Within r2SCAN+rVV10, F2La3Si3 (space group Cmcm) (remark: the magnetic order is undecided) is found to have a max. atomic moment of 0.22 μ_B, a magnetization of 0.05 T, an abs(P(E_F)) of 4 % and a lowest energy among non-FM spin configurations, referenced to FM of 0.0 meV per magnetic atom.

AlCr3N4 (space group Pm-3m) was studied in r2SCAN, where its max. atomic moment equals 2.37 μ_B, its magnetization equals 0.00 T and its lowest energy among non-FM spin configurations, referenced to FM equals -215 meV per magnetic atom.

gupeiite (triiron silicide) was studied in r2SCAN, where its max. atomic moment equals 2.65 μ_B, its magnetization equals 1.72 T, its abs(P(E_F)) equals 40 % and its lowest energy among non-FM spin configurations, referenced to FM equals 80 meV per magnetic atom. In experiments on Fe3Si (Fm-3m), the ordered moment is 1.35 μB (DO3 ordered, for Fe, polarized neutron diffraction) and the saturation magnetisation is 1.24 T.

Within r2SCAN+U, F6LaNi (space group P-1) is found to have a max. atomic moment of 0.92 μ_B, a magnetization of 0.00 T and a lowest energy among non-FM spin configurations, referenced to FM of -1 meV per magnetic atom.

MgCoAs (space group P4/nmm) was studied in r2SCAN, where its max. atomic moment equals 1.08 μ_B, its magnetization equals 0.00 T, its abs(P(E_F)) equals 0.0 % and its lowest energy among non-FM spin configurations, referenced to FM equals -18 meV per magnetic atom.

KFeSeS (space group C2/m) was studied in r2SCAN, where its max. atomic moment equals 3.25 μ_B, its magnetization equals 0.00 T and its lowest energy among non-FM spin configurations, referenced to FM equals -517 meV per magnetic atom.

Within r2SCAN, I3LaLi2 (space group R-3m) (remark: the magnetic order is undecided) is found to have a max. atomic moment of 0.07 μ_B, a magnetization of 0.01 T, an abs(P(E_F)) of 15 % and a lowest energy among non-FM spin configurations, referenced to FM of 2 meV per magnetic atom.

AcCaN3 (space group Cm) was studied in PBEsol, where its max. atomic moment equals 0.09 μ_B, its magnetization equals 0.00 T, its abs(P(E_F)) equals 0.0 % and its lowest energy among non-FM spin configurations, referenced to FM equals -245 meV per magnetic atom.

Within r2SCAN, Al2Ir2LaOs (space group Cmmm) (remark: the magnetic order is undecided) is found to have a max. atomic moment of 0.32 μ_B, a magnetization of 0.00 T, an abs(P(E_F)) of 0.0 % and a lowest energy among non-FM spin configurations, referenced to FM of -3 meV per magnetic atom.

B2Co3Sc (space group P6/mmm) was studied in r2SCAN, where its max. atomic moment equals 0.54 μ_B, its magnetization equals 0.05 T, its abs(P(E_F)) equals 3 % and its lowest energy among non-FM spin configurations, referenced to FM equals -7.5 meV per magnetic atom.

LaTiGe (space group P4/nmm) was studied in r2SCAN, where its max. atomic moment equals 0.81 μ_B and its abs(P(E_F)) equals 21 %.

NbFe2 (space group Fd-3m) was studied in r2SCAN, where its max. atomic moment equals 2.50 μ_B, its magnetization equals 1.26 T, its abs(P(E_F)) equals 47 % and its lowest energy among non-FM spin configurations, referenced to FM equals 18.3 meV per magnetic atom.

BaGaKNi (space group Cmcm) was studied in r2SCAN, where its max. atomic moment equals 0.06 μ_B, its magnetization equals 0.03 T and its abs(P(E_F)) equals 0.0 %.

Hg7Zr (space group Fm-3m) was studied in r2SCAN, where its max. atomic moment equals 1.04 μ_B, its magnetization equals 0.12 T, its abs(P(E_F)) equals 18 % and its lowest energy among non-FM spin configurations, referenced to FM equals 35 meV per magnetic atom.

As2CsHTi2 (space group P4/mmm) was studied in r2SCAN+rVV10 (remark: the magnetic order is undecided), where its max. atomic moment equals 0.27 μ_B, its magnetization equals 0.08 T, its abs(P(E_F)) equals 56 % and its lowest energy among non-FM spin configurations, referenced to FM equals 0.0 meV per magnetic atom.

Within r2SCAN, Fe3Te3Tl (space group P21/m) is found to have a max. atomic moment of 3.04 μ_B, a magnetization of 0.00 T, an abs(P(E_F)) of 0.0 % and a lowest energy among non-FM spin configurations, referenced to FM of -5 meV per magnetic atom.